Computed values

| compound | symmetry | system | method | remark | result | measured |
|---|---|---|---|---|---|---|
| monoclinic HfSiO4 (hafnium(IV) silicate) | P2, no. 3 | [001], [010] shear strain component = +4.5% | DFT-PBEsol | - | energy relative to the unstrained cell 1.328 meV/atom; shear stress 0.614 GPa | - |
| hexagonal W5Mo2N7 | P-6m2, no. 187 | [0001], [11-20] shear strain component = +3% | r2SCAN+rVV10 | - | calculated band gap 0.00 eV | - |
| marcasite-type ruthenium diarsenide | Pnnm, no. 58 | (001) biaxial strain, ε∥ = +2.4%, ε⊥ = 0 | HSE06@PBE | - | calculated band gap 0.98 eV | unstrained RuAs2 (Pnnm): optical gap = 0.8 eV (300 K, direct, approximate) |
| monoclinic HfWO5 | Pm, no. 6 | (100) biaxial strain, ε = +4.5% | DFT-PBEsol | - | volume 14.4 Å³/atom | - |
| rhombohedral B2NAs | R3m, no. 160 | - | DFT-PBE | - | density of states within about 0.2 eV of the Fermi level 0.048 states/eV per atom | - |
| rhombohedral ordered InP0.2As0.4Sb0.4 | R3m, no. 160 | (0001) biaxial strain, ε = +2% | DFT (LDA) | - | volume 30.5 Å³/atom | - |
| Y2Ga2AlInN6 | P1 | +1.5% uniaxial strain along [001] | PET-OMAD-S (machine-learned potential) | - | volume 13.7 Å³/atom | - |
| auricupride (AuCu3) | - | - | rSCAN | - | formation energy -0.05 eV/atom | formation enthalpy = -29 kJ/mol (320 K) |
| Hf2ZrCN2 | C2/m | C2/m order | DFT-PBEsol | doubtful: it includes the strain energy of another functional's geometry | formation energy -1.84 eV/atom | - |
| rhombohedral AgGaO2 (silver gallate) | R-3m, no. 166 | using the AgInO2 cell parameters | optB88-vdW | - | bulk modulus 46 GPa | AgGaO2 (3-layer polytype, R-3m): bulk modulus = 169 GPa (powder, synchrotron XRD to 9.7 GPa) |
| CuAu-ordered Ga0.5Al0.5N | P-4m2, no. 115 | ε_[001] = -3%, uniaxial | DFT-PBE | - | lowest optical phonon at the zone centre (negative if imaginary) 257.0 cm⁻¹; mean electronic relative permittivity 5.212; long-wavelength refractive index (mean over directions) 2.283; birefringence (extraordinary less ordinary index) -0.011 | Ga0.5Al0.5N (alloy, P63mc): electronic permittivity = 4.4 (film, in the basal plane, infrared ellipsometry) |
| monoclinic LiCuO2 | C2/m, no. 12 | - | optB88-vdW | - | volume 9.6 Å³/atom | - |
| trigonal HfSSe | P3m1, no. 156 | (0001) biaxial strain, ε = -3.6% | PBE+D3(BJ) | - | lattice constant a 3.528 Å; lattice constant c 5.987 Å; density 7.449 g/cm³; mean distance to the nearest neighbour 2.557 Å; shortest distance from S to its first shell of neighbours 2.514 Å; longest distance from S to its first shell of neighbours 2.514 Å | - |
| orthorhombic BAlAsSb | Pmm2, no. 25 | - | DFT (LDA) | - | bulk modulus 84 GPa | - |
| tetragonal GaAl6BP8 | P-42m, no. 111 | - | PET-OMAD-S (machine-learned potential) | - | shear modulus (Hill average) 49.44 GPa; Young's modulus (Hill average) 125.0 GPa; elastic constant C11 135.4 GPa; elastic constant C12 67.19 GPa; elastic constant C13 64.52 GPa; elastic constant C33 134.2 GPa | - |
| rhombohedral Hg2NBr (bromide of Millon's base) | R3m, no. 160 | P = 4 GPa | PBE+D3(BJ) | - | change in volume -7.463 % | - |